{"formula": "cubic Tb16IrP15", "sg": "#229", "xc": "DFT-r2SCAN", "enthalpy of formation [eV atom⁻¹]": -1.78}
{"formula": "orthorhombic La2Pd3Sn5", "sg": "#72", "xc": "DFT-r2SCAN", "enthalpy of formation [eV atom⁻¹]": -0.79}
{"formula": "TiSnO3", "sg": "I4/m", "xc": "DFT-r2SCAN", "enthalpy of formation [eV atom⁻¹]": -2.51}
{"formula": "tetragonal pentatitanium trisilicide", "sg": "#140", "xc": "DFT-PBEsol", "enthalpy of formation [eV atom⁻¹]": -0.81, "measured": "Ti5Si3 (P63/mcm): formation enthalpy = -590 kJ/mol, or -0.765 eV/atom (direct reaction calorimetry)"}